Calculated properties

At the hybrid DFT (HSE06) level, orthorhombic WMoRu₂ (Pmmm) shows a density of states within about 0.2 eV of the Fermi energy of 0.721 states/eV per atom and a mean Fermi speed of 7.079 10⁵ m/s.

According to DFT-PBEsol, Ga2Al2PAs3 (Fmm2) has a V/N of 22 Å³ per atom.

At the LAK level, In2NbVO8 (P2) shows a CBM effective mass of 2.43 m_0.

According to r²SCAN+D3(BJ), hexagonal SrHOBr (P6₃mc) (remark: without LO-TO splitting) has a highest Γ-point phonon frequency of 3746 cm⁻¹.

At the DFT (LDA) level, In2AlGaSe6 (P1) (remark: doubtful: it includes the strain energy of another functional's geometry) shows a mixing enthalpy with respect to Cc InAlSe₃ and Cc InGaSe₃ of 0.537 meV/atom.

In experiments on MgSiO3 (enstatite, Pbca) at ambient pressure, the thermal conductivity is 4.5 W/(m K) (298 K, average of literature measurements, mostly 20-35 C). According to PET-OMAD-S (machine-learned potential), rhombohedral MgSiO₃ (R32) (at 2 GPa) has an average κL at 300 K of 17.46 W m-1 K-1, a lattice contribution to the thermal conductivity normal to the c axis at 300 K of 15.07 W m-1 K-1, a phonon thermal conductivity along the c-axis at 300 K of 22.24 W m-1 K-1 and a lattice thermal conductivity (κxx + κyy + κzz)/3 at 300 K with one isotope per element of 17.67 W m-1 K-1.

At the DFT (r2SCAN) level, trigonal Pb₅ZnSe₂Te₄ (P3m1) shows a formation energy of -0.4 eV/atom.

According to DFT (r2SCAN), MgBeSi2As4 (I-4) has a CBM effective mass of 0.38 m_0.

Experiment gives V2O5 (Pmmn) a band gap of 2.06 eV (powder, diffuse reflectance). At the PBE0 level, α-V₂O₅ shows a computed bandgap energy of 4.2 eV.

According to DFT (r2SCAN), Mg6HfZr2In3 (C2/m) has a density of states within about 0.4 eV of the Fermi energy of 0.427 states/eV per atom, a maximum zone-centre phonon frequency ω_max of the modelled cell of 291.6 cm⁻¹ and a mixing enthalpy with respect to P4/mmm Mg₂HfIn and P4/mmm Mg₂ZrIn of -0.114 meV/atom.

At the DFT (r2SCAN) level, Li2GaRhO4 (P2/m) shows a harmonic average of the effective mass of holes over crystal directions of 1.994 m_0.

Experiment gives unstrained WSe2 (2H, P63/mmc) a band gap of 1.3 eV (time-resolved ARPES). At the mTASK level, 2H-WSe₂ (P6₃/mmc) (shear strain of +5.4% between the [112̄0] and [0001] directions) shows a computed bandgap energy of 1.5 eV.

According to DFT (r2SCAN), orthorhombic Pd₆CuAu₂Zn₃ (Cmmm) has a formation energy of -0.4 eV/atom.

At the DFT (r2SCAN) level, Ca2AuAs (Fm-3m) (on the lattice of Ca2AuSb) shows a computed bandgap energy of 0.5 eV.

According to MACE-MPA-0 (machine-learned potential), tetragonal Ni₂Cu₂Sn (I4mm) (remark: without LO-TO splitting) has a highest Γ-point phonon frequency of 210 cm⁻¹.

According to DFT-PBEsol, tetragonal Ba₂Sr₂Bi₂O (I4/mmm) has a bulk elastic modulus of 38 GPa.

According to hybrid DFT (HSE06), ScInPbI6 (P312) has a computed Eg^dir of 3.088 eV.

At the rev-vdW-DF2 level, In3GaP2Sb2 (R3m) (+3.6% biaxial strain in the (0001) plane) shows a V/N of 31 Å³ per atom.

According to r²SCAN+D3(BJ)-ATM, monoclinic NaLi₂TaO₄ (C2/m) (remark: doubtful: the cell and its end members may not have kept one structure) has a mixing enthalpy with respect to C2/m Li₃TaO₄ and C2/m Na₃TaO₄ of 32.38 meV/atom.

According to PET-OMAD-S (machine-learned potential), In3Al2N2P3 (R3m) (+2.4% uniaxial strain along [1-100]) has a strain energy Es of 3.660 meV/atom and an axial stress under uniaxial loading (tensile positive) of 2.583 GPa.

According to r²SCAN+D3(BJ), tetragonal Cs₂NaAsBr₂Cl₄ (I4/mmm) (remark: doubtful: it includes the strain energy of another functional's geometry) has a mixing enthalpy with respect to Fm3̄m Cs₂NaAsBr₆ and Fm3̄m Cs₂NaAsCl₆ of 5.678 meV/atom.

According to DFT (r2SCAN), tetragonal Mg₂LiNi (P4/mmm) (at the lattice parameters of Mg₂PdNi) (remark: doubtful) has a mean Fermi speed of 6.387 10⁵ m/s.

According to hybrid DFT (HSE06), tetragonal SrCo₂Ga₂ (I4/mmm) has a formation energy of 0.0 eV/atom.

At the DFT (r2SCAN) level, trigonal In₄Ga₂Sb₃As₃ (P3m1) shows a V/N of 30 Å³ per atom.